compound & symmetry & system & measured & method & remark & result \\
\hline
CoPtNi & P3m1 & - & - & DFT-PBEsol & - & cell parameter a 2.622 Å; cell length c 6.193 Å \\
TaMoTe$_3$Se & - & 2D slab & - & WC & doubtful & work function φ 5.24 eV \\
monoclinic hafnium(IV) oxide & - & - & band gap 5.9 eV & HSE06@PBE & - & theoretical largest eigenvalue gap in the neighborhood of the Fermi level 5.816 eV; theoretical ε(lowest unoccupied) − ε(highest occupied) 5.816 eV \\
SnSSe & C2/m & sheet, 2 layers & - & HSE06@PBE & - & ionization potential (IP) 6.63 eV \\